DFT results

Task: estimate the HISS+SOC result for monoclinic CdZn2TeSe2 (space group Cm).
Answer: calculated band gap 2.06 eV

Q: What does HSE give for trigonal Sn3S2Se2Te2 (space group P3m1)?
A: The calculated band gap is 0.00 eV.

Q: What does GGA-PBEsol give for orthorhombic Al3NPAs (space group Imm2)?
A: The calculated band gap is 0.43 eV.

Q: What does GGA-PBEsol give for cubic Ca3GaO (space group Pm-3m) (+1.6% (001) biaxial strain)?
A: The calculated band gap is 0.00 eV.

Task: estimate the HSE03+SOC result for monoclinic In2Ga2PSbAs2 (space group Pm).
Answer: calculated band gap 0.24 eV

Q: What does LDA give for hexagonal YNiCu (space group P-6m2)?
A: The calculated band gap is 0.00 eV.

Q: What does r2SCANh give for cubic In4P3Bi (space group P-43m)?
A: The calculated band gap is 0.34 eV.

Task: estimate the HSE result for orthorhombic In3GaP4 (space group Pmm2).
Answer: calculated band gap 1.54 eV
When In0.75Ga0.25P (P63mc) is measured, the band gap is 1.6 eV (nanostructure, 10 K, photoluminescence assigned to band-to-band emission).